Crystal	Space group	Case	expt.	Functional	Remark	Result
OsHBr6	C2/m	at 8 GPa	-	DFT (LDA)	-	net spin moment 0.00 μB/atom
K2MgH3F	Immm	at 1.5 GPa	-	DFT-PBEsol	-	calculated band gap 3.50 eV
tetragonal Cs3AuBr2	I4/mmm, #139	-	-	N12	-	mean atomic volume 49.6 Å³ per atom
SrHfSe3	P-1	-	-	AM05	doubtful: it includes the strain energy of another functional's geometry	formation energy -1.53 eV/atom
BePbSb2	I-42d	+2% biaxial strain in the (100) plane, other dimensions held	-	PET-OMAD-S (machine-learned potential)	without LO-TO splitting	maximum zone-center phonon frequency (no LO-TO splitting) 459 cm⁻¹
tetragonal GaB2N2P	I-4m2, #119	+2.4% equibiaxial strain in (001)	-	DFT-PBEsol	-	length of lattice vector a 3.047 angstrom; unit cell dimension c 12.73 angstrom; mass density 4.226 g/cm³; average nearest-neighbor distance 1.797 angstrom; minimum first-shell distance around Ga 1.930 angstrom; distance from gallium to the furthest atom in its first coordination sphere 1.930 angstrom
rhombohedral Rb2ScInBr6	R-3, #148	-	-	mTASK	-	calculated band gap 3.46 eV
orthorhombic CoMn3B2	Fmm2, #42	-	-	hybrid DFT (HSE06)	doubtful; without LO-TO splitting	maximum zone-center phonon frequency (no LO-TO splitting) 532 cm⁻¹
cubic NbO	Pm-3m, #221	ε_[111] = +0.5%, uniaxial	-	DFT (LDA)	-	electronic density of states near the Fermi level (within about 0.2 eV) 0.396 states/eV per atom; strain energy per atom 0.250 meV/atom; σ (uniaxial, tension positive) 1.458 GPa
Se2Br	C2/m	on the lattice of Se2Cl	-	HSE06+D3(BJ)	-	calculated smallest valence-to-conduction band gap at the same k-point 1.732 eV
tetragonal TaNbCu3Ti3	P4mm, #99	-	-	DFT (r2SCAN)	-	formation energy 0.06 eV/atom
orthorhombic VNb2TaC4	Pmmm, #47	-	-	r2SCAN+D3(BJ)-ATM	-	mean atomic volume 10.7 Å³ per atom
rhombohedral Be2Mg3Se5	R3m, #160	-	-	MACE-MPA-0 (machine-learned potential)	-	Hill-averaged shear modulus G_H 21.89 GPa; VRH-averaged elastic modulus E 58.23 GPa; elastic tensor component C11 89.45 GPa; elastic tensor component C12 39.91 GPa; elastic tensor component C13 34.54 GPa; elastic tensor component C33 120.4 GPa
tetragonal Ta3Ni	P4/mmm, #123	-	-	DFT (r2SCAN)	doubtful	electronic density of states near the Fermi level (within about 0.2 eV) 0.901 states/eV per atom; Fermi-surface average of v_F 2.995 10⁵ m/s
MgO	Fm-3m	+1.5% shear strain between [001] and [110]	unstrained MgO (rocksalt, Fm-3m): highest zone-centre phonon 396 cm⁻¹ (single crystal, 300 K, infrared spectroscopic ellipsometry)	DFT (LDA)	without LO-TO splitting	maximum zone-center phonon frequency (no LO-TO splitting) 416 cm⁻¹
tetragonal Zr2Ti3WC6	P4/mmm, #123	-	-	PET-MAD-S 1.6 (machine-learned potential)	-	B_0 239 GPa